First-principles data

| Crystal | Space group | Method | Remark | Result | experiment |
|---|---|---|---|---|---|
| RbMnIO6 | P312 | r2SCAN+U | without scattering by spins | r2SCAN+U phonon thermal conductivity in the a direction at room temperature from Boltzmann transport theory 9.31 W m⁻¹ K⁻¹; lattice thermal conductivity along the b axis at room temperature (BTE, r2SCAN+U) 9.31 W m⁻¹ K⁻¹; r²SCAN+U Boltzmann transport lattice thermal conductivity κ_lat along [001] at room temperature 1.34 W m⁻¹ K⁻¹; maximum directional κL at room temperature from the r2SCAN+U phonon Boltzmann transport equation 9.31 W m⁻¹ K⁻¹; r2SCAN+U BTE mean phonon thermal conductivity at room temperature neglecting phonon-isotope scattering 6.68 W m⁻¹ K⁻¹ | - |
| CuCrO2 | R-3m | r2SCAN+U | without scattering by spins | r2SCAN+U phonon thermal conductivity in the a direction at room temperature from Boltzmann transport theory 63.59 W m⁻¹ K⁻¹; lattice thermal conductivity along the b axis at room temperature (BTE, r2SCAN+U) 63.59 W m⁻¹ K⁻¹; r²SCAN+U Boltzmann transport lattice thermal conductivity κ_lat along [001] at room temperature 73.57 W m⁻¹ K⁻¹; maximum directional κL at room temperature from the r2SCAN+U phonon Boltzmann transport equation 73.57 W m⁻¹ K⁻¹; r2SCAN+U BTE mean phonon thermal conductivity at room temperature neglecting phonon-isotope scattering 69.04 W m⁻¹ K⁻¹ | thermal conductivity 5.5 W/(m K) (polycrystal, 300 K) |
| BaCaV2O7 | Pnma | r2SCAN+U | - | r2SCAN+U phonon thermal conductivity in the a direction at room temperature from Boltzmann transport theory 0.71 W m⁻¹ K⁻¹; lattice thermal conductivity along the b axis at room temperature (BTE, r2SCAN+U) 1.04 W m⁻¹ K⁻¹; r²SCAN+U Boltzmann transport lattice thermal conductivity κ_lat along [001] at room temperature 0.83 W m⁻¹ K⁻¹; maximum directional κL at room temperature from the r2SCAN+U phonon Boltzmann transport equation 1.04 W m⁻¹ K⁻¹; thermal-conductivity-weighted median phonon mean free path Λ50 at room temperature (Boltzmann transport, r2SCAN with Hubbard U) 1.4 nm; r2SCAN+U BTE mean phonon thermal conductivity at room temperature neglecting phonon-isotope scattering 0.87 W m⁻¹ K⁻¹ | - |
| jacobsite (manganese ferrite) | - | r2SCAN+U | without scattering by spins | r2SCAN+U phonon thermal conductivity in the a direction at room temperature from Boltzmann transport theory 17.53 W m⁻¹ K⁻¹; lattice thermal conductivity along the b axis at room temperature (BTE, r2SCAN+U) 17.53 W m⁻¹ K⁻¹; r²SCAN+U Boltzmann transport lattice thermal conductivity κ_lat along [001] at room temperature 17.53 W m⁻¹ K⁻¹; maximum directional κL at room temperature from the r2SCAN+U phonon Boltzmann transport equation 17.53 W m⁻¹ K⁻¹; r2SCAN+U BTE mean phonon thermal conductivity at room temperature neglecting phonon-isotope scattering 17.57 W m⁻¹ K⁻¹ | - |
| SrCaNi(PO4)2 | P-1 | r2SCAN+U | without scattering by spins | r2SCAN+U phonon thermal conductivity in the a direction at room temperature from Boltzmann transport theory 1.90 W m⁻¹ K⁻¹; lattice thermal conductivity along the b axis at room temperature (BTE, r2SCAN+U) 1.83 W m⁻¹ K⁻¹; r²SCAN+U Boltzmann transport lattice thermal conductivity κ_lat along [001] at room temperature 1.76 W m⁻¹ K⁻¹; maximum directional κL at room temperature from the r2SCAN+U phonon Boltzmann transport equation 2.23 W m⁻¹ K⁻¹; r2SCAN+U BTE mean phonon thermal conductivity at room temperature neglecting phonon-isotope scattering 1.89 W m⁻¹ K⁻¹ | - |
| MgCoO2 | P21/m | r2SCAN+U | without scattering by spins | r2SCAN+U phonon thermal conductivity in the a direction at room temperature from Boltzmann transport theory 12.55 W m⁻¹ K⁻¹; lattice thermal conductivity along the b axis at room temperature (BTE, r2SCAN+U) 17.90 W m⁻¹ K⁻¹; r²SCAN+U Boltzmann transport lattice thermal conductivity κ_lat along [001] at room temperature 13.28 W m⁻¹ K⁻¹; maximum directional κL at room temperature from the r2SCAN+U phonon Boltzmann transport equation 17.90 W m⁻¹ K⁻¹; r2SCAN+U BTE mean phonon thermal conductivity at room temperature neglecting phonon-isotope scattering 14.65 W m⁻¹ K⁻¹ | - |
| nickel stannate | R-3, no. 148 | r2SCAN+U | without scattering by spins | r2SCAN+U phonon thermal conductivity in the a direction at room temperature from Boltzmann transport theory 13.69 W m⁻¹ K⁻¹; lattice thermal conductivity along the b axis at room temperature (BTE, r2SCAN+U) 13.69 W m⁻¹ K⁻¹; r²SCAN+U Boltzmann transport lattice thermal conductivity κ_lat along [001] at room temperature 14.58 W m⁻¹ K⁻¹; maximum directional κL at room temperature from the r2SCAN+U phonon Boltzmann transport equation 14.58 W m⁻¹ K⁻¹; r2SCAN+U BTE mean phonon thermal conductivity at room temperature neglecting phonon-isotope scattering 14.27 W m⁻¹ K⁻¹ | - |
| Ca3Mo2O7 | Cc | r2SCAN+U+rVV10 | without scattering by spins | r2SCAN+U phonon thermal conductivity in the a direction at room temperature from Boltzmann transport theory 4.41 W m⁻¹ K⁻¹; lattice thermal conductivity along the b axis at room temperature (BTE, r2SCAN+U) 5.17 W m⁻¹ K⁻¹; r²SCAN+U Boltzmann transport lattice thermal conductivity κ_lat along [001] at room temperature 5.81 W m⁻¹ K⁻¹; r2SCAN+U BTE mean phonon thermal conductivity at room temperature neglecting phonon-isotope scattering 5.17 W m⁻¹ K⁻¹; maximum directional κL at room temperature from the r2SCAN+U phonon Boltzmann transport equation 5.82 W m⁻¹ K⁻¹ | - |
| Ba2Cu7(AsO4)6 | P-1, no. 2 | r2SCAN+U | without scattering by spins | r2SCAN+U phonon thermal conductivity in the a direction at room temperature from Boltzmann transport theory 2.18 W m⁻¹ K⁻¹; lattice thermal conductivity along the b axis at room temperature (BTE, r2SCAN+U) 1.65 W m⁻¹ K⁻¹; r²SCAN+U Boltzmann transport lattice thermal conductivity κ_lat along [001] at room temperature 2.04 W m⁻¹ K⁻¹; maximum directional κL at room temperature from the r2SCAN+U phonon Boltzmann transport equation 2.30 W m⁻¹ K⁻¹; r2SCAN+U BTE mean phonon thermal conductivity at room temperature neglecting phonon-isotope scattering 1.96 W m⁻¹ K⁻¹ | - |
| Ba2MnTeO6 | Fm-3m | r2SCAN+U | without scattering by spins | r2SCAN+U phonon thermal conductivity in the a direction at room temperature from Boltzmann transport theory 5.94 W m⁻¹ K⁻¹; lattice thermal conductivity along the b axis at room temperature (BTE, r2SCAN+U) 5.94 W m⁻¹ K⁻¹; r²SCAN+U Boltzmann transport lattice thermal conductivity κ_lat along [001] at room temperature 5.94 W m⁻¹ K⁻¹; maximum directional κL at room temperature from the r2SCAN+U phonon Boltzmann transport equation 5.94 W m⁻¹ K⁻¹; r2SCAN+U BTE mean phonon thermal conductivity at room temperature neglecting phonon-isotope scattering 5.98 W m⁻¹ K⁻¹ | - |
| CrSb3(PO4)6 | R3, no. 146 | r2SCAN+U | without scattering by spins | r2SCAN+U phonon thermal conductivity in the a direction at room temperature from Boltzmann transport theory 1.60 W m⁻¹ K⁻¹; lattice thermal conductivity along the b axis at room temperature (BTE, r2SCAN+U) 1.60 W m⁻¹ K⁻¹; r²SCAN+U Boltzmann transport lattice thermal conductivity κ_lat along [001] at room temperature 1.73 W m⁻¹ K⁻¹; maximum directional κL at room temperature from the r2SCAN+U phonon Boltzmann transport equation 1.73 W m⁻¹ K⁻¹; r2SCAN+U BTE mean phonon thermal conductivity at room temperature neglecting phonon-isotope scattering 1.65 W m⁻¹ K⁻¹ | - |
| GdMoO4Cl | C2/m | r2SCAN+U | without scattering by spins | r2SCAN+U phonon thermal conductivity in the a direction at room temperature from Boltzmann transport theory 1.87 W m⁻¹ K⁻¹; lattice thermal conductivity along the b axis at room temperature (BTE, r2SCAN+U) 1.72 W m⁻¹ K⁻¹; r²SCAN+U Boltzmann transport lattice thermal conductivity κ_lat along [001] at room temperature 2.07 W m⁻¹ K⁻¹; maximum directional κL at room temperature from the r2SCAN+U phonon Boltzmann transport equation 2.25 W m⁻¹ K⁻¹; r2SCAN+U BTE mean phonon thermal conductivity at room temperature neglecting phonon-isotope scattering 1.93 W m⁻¹ K⁻¹ | - |
| CuMg2V2O8 | P21/c | r2SCAN+U | without scattering by spins | r2SCAN+U phonon thermal conductivity in the a direction at room temperature from Boltzmann transport theory 7.50 W m⁻¹ K⁻¹; lattice thermal conductivity along the b axis at room temperature (BTE, r2SCAN+U) 7.63 W m⁻¹ K⁻¹; r²SCAN+U Boltzmann transport lattice thermal conductivity κ_lat along [001] at room temperature 6.23 W m⁻¹ K⁻¹; maximum directional κL at room temperature from the r2SCAN+U phonon Boltzmann transport equation 7.63 W m⁻¹ K⁻¹; r2SCAN+U BTE mean phonon thermal conductivity at room temperature neglecting phonon-isotope scattering 6.93 W m⁻¹ K⁻¹ | - |
| Zn2Pd3O8 | C2/m, no. 12 | r2SCAN+U | - | r2SCAN+U phonon thermal conductivity in the a direction at room temperature from Boltzmann transport theory 6.82 W m⁻¹ K⁻¹; lattice thermal conductivity along the b axis at room temperature (BTE, r2SCAN+U) 15.21 W m⁻¹ K⁻¹; r²SCAN+U Boltzmann transport lattice thermal conductivity κ_lat along [001] at room temperature 17.16 W m⁻¹ K⁻¹; maximum directional κL at room temperature from the r2SCAN+U phonon Boltzmann transport equation 17.58 W m⁻¹ K⁻¹; thermal-conductivity-weighted median phonon mean free path Λ50 at room temperature (Boltzmann transport, r2SCAN with Hubbard U) 80.7 nm; r2SCAN+U BTE mean phonon thermal conductivity at room temperature neglecting phonon-isotope scattering 13.42 W m⁻¹ K⁻¹ | - |
| MgMnO4 | Cmcm | r2SCAN+U | without scattering by electrons or spins; metallic, and in good metals electrons carry most of the heat; the lattice part leaves out scattering by electrons, so may be too high | r2SCAN+U phonon thermal conductivity in the a direction at room temperature from Boltzmann transport theory 8.35 W m⁻¹ K⁻¹; lattice thermal conductivity along the b axis at room temperature (BTE, r2SCAN+U) 5.31 W m⁻¹ K⁻¹; r²SCAN+U Boltzmann transport lattice thermal conductivity κ_lat along [001] at room temperature 5.76 W m⁻¹ K⁻¹; maximum directional κL at room temperature from the r2SCAN+U phonon Boltzmann transport equation 8.35 W m⁻¹ K⁻¹; r2SCAN+U BTE mean phonon thermal conductivity at room temperature neglecting phonon-isotope scattering 6.50 W m⁻¹ K⁻¹ | - |
| CuHgMn2O6 | C2/m, no. 12 | r2SCAN+U | without scattering by spins | r2SCAN+U phonon thermal conductivity in the a direction at room temperature from Boltzmann transport theory 16.84 W m⁻¹ K⁻¹; lattice thermal conductivity along the b axis at room temperature (BTE, r2SCAN+U) 43.15 W m⁻¹ K⁻¹; r²SCAN+U Boltzmann transport lattice thermal conductivity κ_lat along [001] at room temperature 9.23 W m⁻¹ K⁻¹; maximum directional κL at room temperature from the r2SCAN+U phonon Boltzmann transport equation 43.15 W m⁻¹ K⁻¹; r2SCAN+U BTE mean phonon thermal conductivity at room temperature neglecting phonon-isotope scattering 24.87 W m⁻¹ K⁻¹ | - |
| NiTaO3 | P-1, no. 2 | r2SCAN+U | without scattering by spins | r2SCAN+U phonon thermal conductivity in the a direction at room temperature from Boltzmann transport theory 3.44 W m⁻¹ K⁻¹; lattice thermal conductivity along the b axis at room temperature (BTE, r2SCAN+U) 3.83 W m⁻¹ K⁻¹; r²SCAN+U Boltzmann transport lattice thermal conductivity κ_lat along [001] at room temperature 2.96 W m⁻¹ K⁻¹; maximum directional κL at room temperature from the r2SCAN+U phonon Boltzmann transport equation 3.92 W m⁻¹ K⁻¹; r2SCAN+U BTE mean phonon thermal conductivity at room temperature neglecting phonon-isotope scattering 3.41 W m⁻¹ K⁻¹ | - |
| ScCrBr6 | P-31c, no. 163 | r2SCAN+U+rVV10 | without scattering by spins | r2SCAN+U phonon thermal conductivity in the a direction at room temperature from Boltzmann transport theory 2.85 W m⁻¹ K⁻¹; lattice thermal conductivity along the b axis at room temperature (BTE, r2SCAN+U) 2.85 W m⁻¹ K⁻¹; r²SCAN+U Boltzmann transport lattice thermal conductivity κ_lat along [001] at room temperature 0.63 W m⁻¹ K⁻¹; r2SCAN+U BTE mean phonon thermal conductivity at room temperature neglecting phonon-isotope scattering 2.12 W m⁻¹ K⁻¹; lattice thermal conductivity κl along the highest-conductivity direction at room temperature, calculated using r²SCAN+U with a dispersion correction 2.9 W m⁻¹ K⁻¹ | - |
| NiAs2O4 | P42/mbc, no. 135 | r2SCAN+U | without scattering by spins | r2SCAN+U phonon thermal conductivity in the a direction at room temperature from Boltzmann transport theory 5.37 W m⁻¹ K⁻¹; lattice thermal conductivity along the b axis at room temperature (BTE, r2SCAN+U) 5.37 W m⁻¹ K⁻¹; r²SCAN+U Boltzmann transport lattice thermal conductivity κ_lat along [001] at room temperature 9.84 W m⁻¹ K⁻¹; maximum directional κL at room temperature from the r2SCAN+U phonon Boltzmann transport equation 9.84 W m⁻¹ K⁻¹; r2SCAN+U BTE mean phonon thermal conductivity at room temperature neglecting phonon-isotope scattering 6.92 W m⁻¹ K⁻¹ | - |
| Y3MoO6 | R-3, no. 148 | r2SCAN+U | without scattering by spins | r2SCAN+U phonon thermal conductivity in the a direction at room temperature from Boltzmann transport theory 16.37 W m⁻¹ K⁻¹; lattice thermal conductivity along the b axis at room temperature (BTE, r2SCAN+U) 16.37 W m⁻¹ K⁻¹; r²SCAN+U Boltzmann transport lattice thermal conductivity κ_lat along [001] at room temperature 13.84 W m⁻¹ K⁻¹; maximum directional κL at room temperature from the r2SCAN+U phonon Boltzmann transport equation 16.37 W m⁻¹ K⁻¹; r2SCAN+U BTE mean phonon thermal conductivity at room temperature neglecting phonon-isotope scattering 15.63 W m⁻¹ K⁻¹ | - |
| RbCrV2O7 | P2/c, no. 13 | r2SCAN+U | without scattering by spins | r2SCAN+U phonon thermal conductivity in the a direction at room temperature from Boltzmann transport theory 1.51 W m⁻¹ K⁻¹; lattice thermal conductivity along the b axis at room temperature (BTE, r2SCAN+U) 4.68 W m⁻¹ K⁻¹; r²SCAN+U Boltzmann transport lattice thermal conductivity κ_lat along [001] at room temperature 5.61 W m⁻¹ K⁻¹; maximum directional κL at room temperature from the r2SCAN+U phonon Boltzmann transport equation 5.62 W m⁻¹ K⁻¹; r2SCAN+U BTE mean phonon thermal conductivity at room temperature neglecting phonon-isotope scattering 3.92 W m⁻¹ K⁻¹ | - |
| chromium(II) orthosilicate | Fddd, no. 70 | r2SCAN+U | without scattering by spins | r2SCAN+U phonon thermal conductivity in the a direction at room temperature from Boltzmann transport theory 14.47 W m⁻¹ K⁻¹; lattice thermal conductivity along the b axis at room temperature (BTE, r2SCAN+U) 6.75 W m⁻¹ K⁻¹; r²SCAN+U Boltzmann transport lattice thermal conductivity κ_lat along [001] at room temperature 20.98 W m⁻¹ K⁻¹; maximum directional κL at room temperature from the r2SCAN+U phonon Boltzmann transport equation 20.98 W m⁻¹ K⁻¹; r2SCAN+U BTE mean phonon thermal conductivity at room temperature neglecting phonon-isotope scattering 14.15 W m⁻¹ K⁻¹ | - |
| LaBi3Ni4O12 | P1, no. 1 | r2SCAN+U | without scattering by spins | r2SCAN+U phonon thermal conductivity in the a direction at room temperature from Boltzmann transport theory 2.07 W m⁻¹ K⁻¹; lattice thermal conductivity along the b axis at room temperature (BTE, r2SCAN+U) 2.02 W m⁻¹ K⁻¹; r²SCAN+U Boltzmann transport lattice thermal conductivity κ_lat along [001] at room temperature 1.87 W m⁻¹ K⁻¹; maximum directional κL at room temperature from the r2SCAN+U phonon Boltzmann transport equation 2.32 W m⁻¹ K⁻¹; r2SCAN+U BTE mean phonon thermal conductivity at room temperature neglecting phonon-isotope scattering 1.99 W m⁻¹ K⁻¹ | - |
| ScCrAsO6 | Cc, no. 9 | r2SCAN+U | without scattering by spins | r2SCAN+U phonon thermal conductivity in the a direction at room temperature from Boltzmann transport theory 12.36 W m⁻¹ K⁻¹; lattice thermal conductivity along the b axis at room temperature (BTE, r2SCAN+U) 11.89 W m⁻¹ K⁻¹; r²SCAN+U Boltzmann transport lattice thermal conductivity κ_lat along [001] at room temperature 7.98 W m⁻¹ K⁻¹; maximum directional κL at room temperature from the r2SCAN+U phonon Boltzmann transport equation 12.38 W m⁻¹ K⁻¹; r2SCAN+U BTE mean phonon thermal conductivity at room temperature neglecting phonon-isotope scattering 10.76 W m⁻¹ K⁻¹ | - |
| gadolinium vanadate | I41/amd, no. 141 | r2SCAN+U | without scattering by spins | r2SCAN+U phonon thermal conductivity in the a direction at room temperature from Boltzmann transport theory 7.47 W m⁻¹ K⁻¹; lattice thermal conductivity along the b axis at room temperature (BTE, r2SCAN+U) 7.47 W m⁻¹ K⁻¹; r²SCAN+U Boltzmann transport lattice thermal conductivity κ_lat along [001] at room temperature 9.17 W m⁻¹ K⁻¹; maximum directional κL at room temperature from the r2SCAN+U phonon Boltzmann transport equation 9.17 W m⁻¹ K⁻¹; r2SCAN+U BTE mean phonon thermal conductivity at room temperature neglecting phonon-isotope scattering 8.08 W m⁻¹ K⁻¹ | thermal conductivity 8.5 W/(m K) (in the basal plane, 295 K, quasi-one-dimensional flash method), thermal conductivity 11.37 W/(m K) (zircon type, along c) |
| Ba2V2Te2O11 | P21/m | r2SCAN+U | - | r2SCAN+U phonon thermal conductivity in the a direction at room temperature from Boltzmann transport theory 0.75 W m⁻¹ K⁻¹; lattice thermal conductivity along the b axis at room temperature (BTE, r2SCAN+U) 1.07 W m⁻¹ K⁻¹; r²SCAN+U Boltzmann transport lattice thermal conductivity κ_lat along [001] at room temperature 0.91 W m⁻¹ K⁻¹; maximum directional κL at room temperature from the r2SCAN+U phonon Boltzmann transport equation 1.07 W m⁻¹ K⁻¹; thermal-conductivity-weighted median phonon mean free path Λ50 at room temperature (Boltzmann transport, r2SCAN with Hubbard U) 9.3 nm; r2SCAN+U BTE mean phonon thermal conductivity at room temperature neglecting phonon-isotope scattering 0.91 W m⁻¹ K⁻¹ | - |
| MgMo2O4 | Fd-3m, no. 227 | r2SCAN+U | without scattering by spins | r2SCAN+U phonon thermal conductivity in the a direction at room temperature from Boltzmann transport theory 30.11 W m⁻¹ K⁻¹; lattice thermal conductivity along the b axis at room temperature (BTE, r2SCAN+U) 30.11 W m⁻¹ K⁻¹; r²SCAN+U Boltzmann transport lattice thermal conductivity κ_lat along [001] at room temperature 30.11 W m⁻¹ K⁻¹; maximum directional κL at room temperature from the r2SCAN+U phonon Boltzmann transport equation 30.11 W m⁻¹ K⁻¹; r2SCAN+U BTE mean phonon thermal conductivity at room temperature neglecting phonon-isotope scattering 32.58 W m⁻¹ K⁻¹ | - |
| SnVO4 | Cmmm, no. 65 | r2SCAN+U | without scattering by spins | r2SCAN+U phonon thermal conductivity in the a direction at room temperature from Boltzmann transport theory 22.47 W m⁻¹ K⁻¹; lattice thermal conductivity along the b axis at room temperature (BTE, r2SCAN+U) 16.48 W m⁻¹ K⁻¹; r²SCAN+U Boltzmann transport lattice thermal conductivity κ_lat along [001] at room temperature 28.31 W m⁻¹ K⁻¹; maximum directional κL at room temperature from the r2SCAN+U phonon Boltzmann transport equation 28.31 W m⁻¹ K⁻¹; r2SCAN+U BTE mean phonon thermal conductivity at room temperature neglecting phonon-isotope scattering 22.83 W m⁻¹ K⁻¹ | - |
| ZrGeO3 | R-3, no. 148 | r2SCAN+U+rVV10 | - | r2SCAN+U phonon thermal conductivity in the a direction at room temperature from Boltzmann transport theory 8.38 W m⁻¹ K⁻¹; lattice thermal conductivity along the b axis at room temperature (BTE, r2SCAN+U) 8.38 W m⁻¹ K⁻¹; r²SCAN+U Boltzmann transport lattice thermal conductivity κ_lat along [001] at room temperature 2.21 W m⁻¹ K⁻¹; r2SCAN+U BTE 4ph share of heat-carrying phonon scattering at room temperature 6.5 %; thermal-conductivity-weighted median phonon mean free path Λ50 at room temperature (Boltzmann transport, r2SCAN with Hubbard U) 60.0 nm; r2SCAN+U BTE mean phonon thermal conductivity at room temperature neglecting phonon-isotope scattering 6.38 W m⁻¹ K⁻¹ | - |
| Lu2Mn2O7 | Fd-3m, no. 227 | r2SCAN+U | without scattering by spins | r2SCAN+U phonon thermal conductivity in the a direction at room temperature from Boltzmann transport theory 4.39 W m⁻¹ K⁻¹; lattice thermal conductivity along the b axis at room temperature (BTE, r2SCAN+U) 4.39 W m⁻¹ K⁻¹; r²SCAN+U Boltzmann transport lattice thermal conductivity κ_lat along [001] at room temperature 4.39 W m⁻¹ K⁻¹; maximum directional κL at room temperature from the r2SCAN+U phonon Boltzmann transport equation 4.39 W m⁻¹ K⁻¹; r2SCAN+U BTE mean phonon thermal conductivity at room temperature neglecting phonon-isotope scattering 4.40 W m⁻¹ K⁻¹ | - |
| Ba2CaCuV2F14 | C2/c, no. 15 | r2SCAN+U | without scattering by spins | r2SCAN+U phonon thermal conductivity in the a direction at room temperature from Boltzmann transport theory 1.04 W m⁻¹ K⁻¹; lattice thermal conductivity along the b axis at room temperature (BTE, r2SCAN+U) 1.31 W m⁻¹ K⁻¹; r²SCAN+U Boltzmann transport lattice thermal conductivity κ_lat along [001] at room temperature 1.19 W m⁻¹ K⁻¹; maximum directional κL at room temperature from the r2SCAN+U phonon Boltzmann transport equation 1.31 W m⁻¹ K⁻¹; r2SCAN+U BTE mean phonon thermal conductivity at room temperature neglecting phonon-isotope scattering 1.18 W m⁻¹ K⁻¹ | - |
| SrCu2O3 | Cmmm, no. 65 | r2SCAN+U | without scattering by spins | r2SCAN+U phonon thermal conductivity in the a direction at room temperature from Boltzmann transport theory 12.71 W m⁻¹ K⁻¹; lattice thermal conductivity along the b axis at room temperature (BTE, r2SCAN+U) 8.59 W m⁻¹ K⁻¹; r²SCAN+U Boltzmann transport lattice thermal conductivity κ_lat along [001] at room temperature 4.62 W m⁻¹ K⁻¹; maximum directional κL at room temperature from the r2SCAN+U phonon Boltzmann transport equation 12.71 W m⁻¹ K⁻¹; r2SCAN+U BTE mean phonon thermal conductivity at room temperature neglecting phonon-isotope scattering 8.70 W m⁻¹ K⁻¹ | - |